monoclinic Pd4B3 (space group No. 15) was studied in SevenNet-0 (machine-learned potential), where its volume per atom equals 11 Å³ per atom.

rhombohedral ordered ZnGa0.5In1.5O4 (space group No. 166) was studied in AM05, where its volume per atom equals 12 Å³ per atom.

rock-salt LiCl (space group No. 225) (ε_[001] = +0.8%, uniaxial) was studied in PET-OMat-S (machine-learned potential), where its volume per atom equals 17 Å³ per atom. Measurements on unstrained LiCl (Fm-3m) find a volume of 17.00 Å³/atom (diffraction).

Ca2Si (space group P63/mmc) was studied in MACE-MPA-0 (machine-learned potential), where its volume per atom equals 26 Å³ per atom.